Calculated properties

- monoclinic potassium hydrogen disulfate in P21/c: hybrid DFT (HSE06) computed electronic band gap 7.58 eV
- rhombohedral CaZrMo(PO4)3 in R3c, (10-14) slab: r2SCAN+U specific surface energy 0.85 J m⁻²
- tetragonal potassium sodium tin selenide K3NaSn3Se8 in P4/nbm: hybrid DFT (HSE06) computed min. direct gap 2.40 eV, computed fundamental gap including spin–orbit effects 2.29 eV [expt.: K3NaSn3Se8 (tetragonal): band gap 2.2 eV]
- monoclinic magnesium aluminum oxide Mg7Al22O40 in Cm: hybrid DFT (HSE06) computed min. direct gap 5.65 eV, density ρ 3.62 g/cm³, energy relative to competing phases 43 meV atom⁻¹
- tetragonal magnesium cadmium tin arsenide MgCdSn2As4 in I-4: hybrid DFT (HSE06) computed electronic band gap 0.84 eV
- monoclinic Ca2Pd2Al intermetallic in C2/c: DFT (r2SCAN) bulk modulus 67 GPa
- hexagonal gallium phosphide: hybrid DFT (HSE06) volume 20.4 Å³ per atom [expt.: GaP (F-43m): volume 20.24 Å³/atom (diffraction)]
- tetragonal copper zinc tin antimonide CuZn15Sn16Sb32 in P-4: HSEsol computed electronic band gap 0.00 eV
- orthorhombic calcium indium oxide Ca3In2O6 in Pmc21: hybrid DFT (HSE06) computed min. direct gap 3.81 eV
- brannerite-type zinc metavanadate: r2SCAN+U volume 11.1 Å³ per atom [expt.: ZnV2O6 (C2): volume 11.07 Å³/atom (diffraction)]
- monoclinic Th2CBr3 in C2/m: hybrid DFT (HSE06) computed electronic band gap 0.32 eV
- orthorhombic ordered Mg0.25Cd0.75Te in Amm2, H in an interstitial position: r2SCAN+rVV10 binding energy (BE) of one additional H atom -1.93 eV, partial atomic volume of a single added H atom 3.0 Å3, H-induced change in net cell magnetic moment (one atom added) 1 μ_B